SmMgGa (P-62m): calculated and measured properties

Volume: calculated: DFT-r2SCAN 23.43 Å³/atom | measured: 23.43 Å³/atom (diffraction)